Simulation summary

With r²SCAN, we obtain for KCoInF6 [Imma] a max. atomic spin moment m_s of 2.770 μ_B. With HSE06@PBE, we obtain for an atomically thin sheet of ordered Hf0.5Zr0.5S2 a CBM depth below vacuum of 4.81 eV. Calculations on Ni2AuAlSb2 [R3m] with GGA-PBE yield an electronic DOS in a window of about ±0.2 eV centered on the Fermi energy of 0.402 states/eV per atom. Experimentally, ZnSe (F-43m) has a band gap of 2.7 eV (p-type). With r²SCAN, we obtain for ZnSe [P3m1] (on the lattice of ZnS) a calculated smallest direct gap of 2.581 eV. With GGA-PBEsol, we obtain for rhombohedral yttrium zinc gallium oxide YZnGaO4 [R3m, No. 160] a ΔE_f of -2.41 eV/atom. With PET-OMAD-S (machine-learned potential), we obtain for ZrTiN2 [P4/mmm] (-0.8% biaxial strain in the (001) plane) an energy relative to the unstrained structure of 2.770 meV per atom and a mean in-plane stress (negative in compression) of -5.314 GPa. Experiment gives unstrained NaO4I (I41/a) a volume of 14.18 Å³/atom (diffraction). Calculations on tetragonal NaO4I [I41/a, No. 88] (+2.4% uniaxial strain along [110]) with r²SCAN yield a cell volume per atom of 14.1 Å³ per atom. With GGA-PBE, we obtain for eulytine (bismuth orthosilicate) a ΔE_f of -2.04 eV/atom. Calculations on an atomically thin sheet of niobium diselenide (-2.4% uniaxial strain in its plane, at right angles to a shortest lattice vector) with rSCAN yield an electronic DOS in a window of about ±0.2 eV centered on the Fermi energy of 0.841 states/eV per atom. With GGA-PBEsol, we obtain for monoclinic Mo4GaSe4S4 [Cm, No. 8] (-2.25% uniaxial strain along [001]) a cell volume per atom of 18.3 Å³ per atom. With GGA-PBEsol, we obtain for monoclinic ordered Ti0.75Zr0.25O2 [Pm, No. 6] a cell volume per atom of 17.5 Å³ per atom. Calculations on Pb2HgS2Se [P3m1] with GW (G0W0@PBE) yield a calculated energy gap of 0.60 eV.